Simulation summary

crystal; space group; theory; mean atomic volume [Å³/atom]; measured
hexagonal zinc selenide; -; r2SCAN+D4; 22.5; volume 22.39 Å³/atom (diffraction)
Pb2S3; R-3m; r2SCAN+rVV10+SOC; 24.3; -
TiNbRu; I4mm, No. 107; hybrid DFT (HSE06); 15.6; -
HfNiSi; P4/nmm, No. 129; hybrid DFT (HSE06); 14.7; -